DFT results

According to r2SCAN+rVV10, Pr2AlSb4 (P-4m2) has a volume of 28.7 Å³/atom.

At the rev-vdW-DF2 level, BNI (P2_1/c) shows a volume of 19.7 Å³/atom.

According to r²SCAN, CsPb2InO6 (C2/m) has a volume of 20.8 Å³/atom.

According to GGA-PBEsol, TiZnLi2O4 (P2_1) has a volume of 11.2 Å³/atom.

According to r²SCAN, Na2Fe(SO4)2·2H2O (P-1) has a volume of 10.2 Å³/atom.

According to r²SCAN, MgPd2Al (Fm-3m) has a volume of 14.8 Å³/atom.

At the r²SCAN level, NaAgI2 (R-3m) shows a volume of 31.2 Å³/atom.

In the lab, MnNaO2 (C2/m) shows a volume of 10.70 Å³/atom (diffraction). At the GGA-PBE level, MnNaO2 (P2_1/c) shows a volume of 10.9 Å³/atom.

In the lab, GaLiSi2O6 (P21/c) shows a volume of 10.08 Å³/atom (273 K, diffraction). According to r²SCAN, low-temperature GaLiSi2O6 clinopyroxene has a volume of 10.1 Å³/atom.

According to r²SCAN, Cr2SiO5 (I41/amd) has a volume of 10.8 Å³/atom.

According to r2SCAN+U+rVV10, NiHPO4·4H2O (P1) has a volume of 7.1 Å³/atom.

According to r²SCAN, Co4LuB4 (P4_22_12) has a volume of 9.9 Å³/atom.

At the r²SCAN level, NiCoScH6 (P-6m2) shows a volume of 6.8 Å³/atom.

According to r²SCAN, Ag4Y4O9 (Pm) has a volume of 15.5 Å³/atom.

At the r²SCAN level, RhCuS4 (P2_1/c) shows a volume of 15.9 Å³/atom.

According to r2SCAN+U, Fe8B12O29 (P-43m) has a volume of 8.7 Å³/atom.